PtPdTe4 (P21/c, No. 14) by r2SCAN+rVV10 => calculated energy band gap 0.00 eV
MgCu2SiS4 (I-42m), +2.25% biaxial strain in the (001) plane by ωB97X => calculated energy band gap 7.64 eV [experimental value: unstrained MgCu2SiS4 (Pmn21): band gap 3.2 eV (powder, UV/Vis/NIR diffuse reflectance)]
La2InFeO6 (R-3, No. 148) by hybrid DFT (HSE06) (remark: not the ground state; doubtful) => reciprocal of the direction-averaged inverse hole effective mass 0.940 mₑ
CdPb4S5 (Immm, No. 71), at the lattice parameters of MgPb4S5 by hybrid DFT (HSE06) => calculated minimum direct energy gap 1.235 eV
RuPd3 (Pm-3m, No. 221) by BEEF-vdW (remark: without LO-TO splitting) => highest Γ-point phonon frequency 208 cm⁻¹
V2In3 (C2/m, No. 12) by DFT (r2SCAN) => lowest optical-branch frequency at the BZ center (negative for an imaginary mode) 70.72 cm⁻¹
Rb2HfBr4I2 (C2/m, No. 12) by hybrid DFT (HSE06) => calculated minimum direct energy gap 3.847 eV
AuCuIn4 (I422, No. 97) by DFT (PBEsol) => E_f -0.09 eV per atom